{"formula": "ScRbC2S2O4", "sg": "P-1", "xc": "HSE06+BSE", "electron–hole binding energy of the lowest direct excitonic state [eV]": 1.374, "lowest bright exciton energy [eV]": 2.845}
{"formula": "Hf3MgN4", "sg": "Pm-3m", "xc": "vdW-DF3-opt1", "remark": "without LO-TO splitting", "highest-frequency Γ mode without LO–TO splitting [cm⁻¹]": 549}
{"formula": "Sn2CaSrO6", "sg": "Imm2", "case": "on the lattice of SrPbSn2O6", "xc": "r²SCAN", "computed E_gap [eV]": 2.39}
{"formula": "φ-AgIn2", "sg": "I4/mcm", "case": "at 0.5 GPa", "xc": "HSE06", "remark": "without LO-TO splitting", "highest-frequency Γ mode without LO–TO splitting [cm⁻¹]": 179}
{"formula": "AlAuTa2", "sg": "P4/mmm", "xc": "HSE06", "V/N [Å³ per atom]": 16.8}
{"formula": "AgTl2GaF6", "sg": "P-3m1", "xc": "PET-MAD-S 1.6 (machine-learned potential)", "minimum optical phonon frequency ω_min at the Γ point (imaginary modes negative) [cm⁻¹]": 39.40}
{"formula": "Ca4SbTe2Cl", "sg": "I4/mmm", "xc": "LDA", "remark": "without LO-TO splitting", "highest-frequency Γ mode without LO–TO splitting [cm⁻¹]": 201}
{"formula": "A15 SnV3", "experiment": "volume = 15.44 Å³/atom (diffraction)", "xc": "MS1", "V/N [Å³ per atom]": 15.1}
{"formula": "AgNa3Br3I", "sg": "Cm", "xc": "r²SCAN", "unit-cell parameter a [Å]": 9.419, "length of lattice vector b [Å]": 9.338, "c lattice constant [Å]": 7.921, "density [g/cc]": 3.169, "average nearest-neighbor distance [Å]": 2.777, "angle between the a and c axes of the conventional cell [degrees]": 125.2}
{"formula": "Ca4AsTe2Cl", "sg": "I4/mmm", "xc": "BLYP", "remark": "doubtful", "hole effective mass (harmonic mean over directions) [m_e]": 0.712}
{"formula": "MgAg2Al2", "sg": "C2/m", "xc": "PET-OMat-S (machine-learned potential)", "V/N [Å³ per atom]": 17.9}
{"formula": "PtNaO6I", "sg": "P312", "xc": "MACE-MPA-0 (machine-learned potential)", "minimum optical phonon frequency ω_min at the Γ point (imaginary modes negative) [cm⁻¹]": 131.1}
{"formula": "LaN", "sg": "P6_3/mmc", "experiment": "LaN (NaCl type, Fm-3m): formation enthalpy = -72 kcal/mol", "xc": "SevenNet-0 (machine-learned potential)", "heat of formation [eV per atom]": -1.39}
{"formula": "ReTi2V9", "sg": "Cmmm", "case": "+3% biaxial strain in the (010) plane", "xc": "PBEsol", "remark": "without LO-TO splitting", "highest-frequency Γ mode without LO–TO splitting [cm⁻¹]": 266}
{"formula": "Sc2Se", "sg": "P4/nmm", "xc": "HSE03", "minimum optical phonon frequency ω_min at the Γ point (imaginary modes negative) [cm⁻¹]": 94.79}
{"formula": "HfRbCsCl2I4", "sg": "Cm", "xc": "LDA", "one-third of the trace of the high-frequency dielectric tensor": 3.855, "static refractive index n(0) averaged over directions": 1.964}
{"formula": "NbGaCa2O6", "sg": "I4/m", "xc": "PBEsol", "remark": "without LO-TO splitting", "highest-frequency Γ mode without LO–TO splitting [cm⁻¹]": 828}
{"formula": "InCa2SbO6", "sg": "C2/m", "case": "-1.6% biaxial strain in the (100) plane", "xc": "PBEsol", "ΔE vs. the undeformed cell [meV atom⁻¹]": 6.065, "mean in-plane normal stress in the tension-positive convention [GPa]": -4.870}
{"formula": "PdAg2Sn4", "sg": "R-3m", "xc": "PBEsol", "minimum optical phonon frequency ω_min at the Γ point (imaginary modes negative) [cm⁻¹]": 40.91}
{"formula": "Bi2Au2KCs3", "sg": "Pm", "xc": "r²SCAN", "remark": "doubtful", "one-third of the trace of the high-frequency dielectric tensor": 7.311, "static refractive index n(0) averaged over directions": 2.704}
{"formula": "Hf2N2S", "sg": "Immm", "case": "-1.2% uniaxial strain along [010]", "xc": "HLE17", "computed E_g (direct) [eV]": 2.395}
{"formula": "NiSbTe", "sg": "Pmn2_1", "xc": "r²SCAN", "computed E_gap [eV]": 0.00}
{"formula": "CuPt3", "sg": "I4/mmm", "xc": "SOGGA", "computed E_gap [eV]": 0.00}
{"formula": "WNbTaSi6", "sg": "P2", "xc": "r2SCAN+SOC", "heat of formation [eV per atom]": -0.40}